Computed values

ZrNb2N3 (space group Immm), -1% biaxial strain in the (001) plane; LDA; electronic DOS in a window of about ±0.2 eV centered on the Fermi energy 0.333 states/eV per atom
Sn2SSe (space group Imma); PET-OMat-S (machine-learned potential); energy per atom referenced to the R-3m atomic arrangement 4.844 meV per atom
Ho2O2S (space group P-3m1); PBEsol; net magnetization 1.60 μB per atom
Sn3SiGe4 (space group P-43m), +1.6% biaxial strain parallel to (001), zero out-of-plane strain; PBE; electronic DOS in a window of about ±0.2 eV centered on the Fermi energy 0.047 states/eV per atom; strain energy Es 4.753 meV per atom; mean in-plane stress σ∥ (positive = tensile) 1.759 GPa
In2GaYN4 (space group Pm); LDA; hole conductivity effective mass (directional harmonic mean) 1.952 m_0
delafossite CuTaN2, -2% strain applied along the [1-100] axis; r²SCAN; hole conductivity effective mass (directional harmonic mean) 0.346 m_0; strain energy Es 5.638 meV per atom; σ (uniaxial, tension positive) -7.049 GPa
HfCo3B2 (space group P6/mmm); r²SCAN; V/N 10.1 Å^3/atom [measured: volume 10.27 Å³/atom (diffraction)]
hexagonal close-packed Mg, biaxially strained by -1% in the (0001) plane; PET-OMAD-S (machine-learned potential); V/N 22.1 Å^3/atom [measured: unstrained Mg (P63/mmc): volume 23.24 Å³/atom (diffraction)]
Bi2RuAlO6 (space group C2/m); HSE06; calculated band gap 0.00 eV
Ca2SnTeO6 (space group C2/m); PBE; density ρ 5.087 g/cc; average nearest-neighbor distance 2.156 angstrom; length of lattice vector a 9.976 angstrom; cell length b 5.841 angstrom; unit-cell parameter c 5.752 angstrom; interaxial angle β in the conventional cell 124.6 deg
GeHfO4 (space group P63mc); r²SCAN (remark: doubtful); hole conductivity effective mass (directional harmonic mean) 3.025 m_0
AlB3As4 (space group Imm2); GFN1-xTB (tight binding) (remark: doubtful: it relaxed to a cell whose proportions differ from the given one's by over 8%); V/N 17.3 Å^3/atom
Ga2Al2BP5 (space group R3m), -1.5% uniaxial strain along [11-20]; r²SCAN; electron effective mass 0.22 m_0
P-AuBr, +1% strain applied along the [100] axis; PBE+D3(BJ); V/N 27.3 Å^3/atom [measured: unstrained AuBr (P42/ncm): volume 28.02 Å³/atom (diffraction)]
GeSi5 (space group I-4m2), -1.5% biaxial strain in the (110) plane, other dimensions held; PBEsol; strain energy Es 6.300 meV per atom; mean in-plane stress σ∥ (positive = tensile) -3.356 GPa
CsCl-type LiHg (space group Pm-3m); LDA (remark: without LO-TO splitting); top zone-centre optical mode 290 cm^-1
InGa2N3 (space group Cm); GFN1-xTB (tight binding); V/N 14.2 Å^3/atom
Ti2TaNi2PdGe3 (space group Amm2), +1.5% biaxial strain in the (001) plane; SevenNet-l3i5 (machine-learned potential); strain energy Es 4.777 meV per atom; mean in-plane stress σ∥ (positive = tensile) 3.389 GPa
SrScC4 (space group C2/m); PBEsol; density ρ 3.588 g/cc; average nearest-neighbor distance 1.679 angstrom; length of lattice vector a 7.300 angstrom; cell length b 3.601 angstrom; unit-cell parameter c 7.189 angstrom; interaxial angle β in the conventional cell 117.8 deg
Li2Zn2GaSb (space group Pm); PBE; length of lattice vector a 7.720 angstrom; cell length b 4.413 angstrom; unit-cell parameter c 9.837 angstrom; density ρ 4.996 g/cc; average nearest-neighbor distance 2.647 angstrom; interaxial angle β in the conventional cell 90.84 deg
alpha-Sn2P2O7, biaxially strained by -1.5% in the (001) plane; MACE-MPA-0 (machine-learned potential); strain energy Es 1.479 meV per atom; mean in-plane stress σ∥ (positive = tensile) -0.972 GPa
Sr2MnCrO6 (space group P4/mmm); PET-OMat-S (machine-learned potential); Hill-averaged shear modulus GH 83.18 GPa; E_Hill 208.6 GPa; elastic stiffness coefficient c11 223.4 GPa; elastic stiffness coefficient c12 98.02 GPa; elastic stiffness coefficient c13 104.1 GPa; elastic stiffness coefficient c33 211.0 GPa
1T-IrTe2; r²SCAN+D3(BJ); electronic DOS in a window of about ±0.2 eV centered on the Fermi energy 0.547 states/eV per atom; average Fermi velocity 5.993 10⁵ m/s
HfZrN2F2 (space group P-4m2), +2% strain applied along the [110] axis; PBE; strain energy Es 4.909 meV per atom; σ (uniaxial, tension positive) 7.840 GPa